First-principles data

W₂BiErO₉ (Pnma) | SCAN (remark: 4f levels left out) | computed VBM–CBM gap: 3.39 eV
pyrite FeS₂ | HSEsol | computed VBM–CBM gap: 2.45 eV
InI (Cmcm), at the r2SCAN+rVV10 geometry | GLLB-SC | computed VBM–CBM gap: 1.72 eV
BaV2O6·H2O (P212121) | rVV10 | computed VBM–CBM gap: 2.95 eV
GaDy₄SbS₉ (Aea2), structure relaxed at the r²SCAN level | CAM-B3LYP (remark: 4f levels left out) | computed VBM–CBM gap: 5.92 eV [experimental value: band gap 2.58 eV (orthorhombic)]
ZnTe (F4̄3m) | PBE0 | computed VBM–CBM gap: 2.77 eV [experimental value: band gap 2.39 eV (2 K)]
orthorhombic perovskite ScNdO₃, structure relaxed at the r²SCAN level | PBEsol with its own U and V (remark: 4f levels left out) | computed VBM–CBM gap: 4.93 eV [experimental value: ScNdO3 (Pnma): optical gap 5.52 eV (extrapolated as a direct edge, at an unstated temperature, by spectroscopic ellipsometry, on a film)]
SrHI₃O₉ (P2₁/c) | revTPSS | computed VBM–CBM gap: 3.28 eV
In₂Na₂GeSe₆ (Cc) | MS2 | computed VBM–CBM gap: 2.01 eV [experimental value: band gap 2.47 eV (monoclinic)]
GaBa₂Se₄ (P2₁/c) | PBE0 | computed VBM–CBM gap: 2.73 eV [experimental value: band gap 1.63 eV (UV/vis/NIR diffuse reflectance)]
ZrSiO₄ (I4₁/amd), structure relaxed at the r²SCAN level | G₀W₀@r²SCAN | computed VBM–CBM gap: 7.30 eV [experimental value: band gap 6.5 eV (body-centred tetragonal, approximate experimental value)]
LiBa4Ga5Se12 (P-421c) | GGA-PBEsol | computed VBM–CBM gap: 1.84 eV
Ni₃TeO₆ (R3) | revPBE+D3 (remark: D3 may have made this false) | computed VBM–CBM gap: 0.48 eV [experimental value: optical gap 2.6 eV (roughly, the onset of strong interband transitions, at 4.2 and 300 K, from optical transmittance, on a single crystal)]
WNa₂O₄ (Fd3̄m) | HSE | computed VBM–CBM gap: 6.71 eV
BGO (Bi₄Ge₃O₁₂) | SCAN | computed VBM–CBM gap: 3.97 eV [experimental value: band gap 4.1 eV (eulytite, 298 K, approximate value)]
SbTeI (C2/m) | r²SCANh | computed VBM–CBM gap: 1.39 eV [experimental value: SbTeI (phase not stated): optical gap 1.28 eV (in the basal plane, E perpendicular to c)]
VMg₂BiO₆ (Pnma) | B3LYP | computed VBM–CBM gap: 5.07 eV
Ag₂KSbS₄ (I4̄2m), at the r2SCAN+rVV10 geometry | GLLB-SC | computed VBM–CBM gap: 1.05 eV
Pb2NbO2(SeO3)2Cl (P21) | GGA-PBEsol | computed VBM–CBM gap: 2.39 eV [experimental value: Pb2NbO2(SeO3)2Cl (monoclinic): band gap 3.67 eV]
chalcostibite CuSbS2 (Pnma), on the r2SCAN+rVV10 structure | LC-ωPBE | computed VBM–CBM gap: 5.97 eV [experimental value: band gap 1.5 eV (approximate)]
BSb (F4̄3m), structure relaxed at the r²SCAN level | G₀W₀@HSE06 | computed VBM–CBM gap: 1.43 eV
orthorhombic ZnGeN₂ | BEEF-vdW | computed VBM–CBM gap: 1.69 eV [experimental value: band gap 3.4 eV (direct)]
zinc-blende GaAs (F4̄3m) | revPBE | computed VBM–CBM gap: 0.09 eV [experimental value: band gap 1.43 eV (zincblende)]
spinel Sc₂ZnS₄, structure relaxed at the r²SCAN level | CAM-B3LYP | computed VBM–CBM gap: 4.27 eV [experimental value: band gap 2.07 eV (powder, diffuse reflectance)]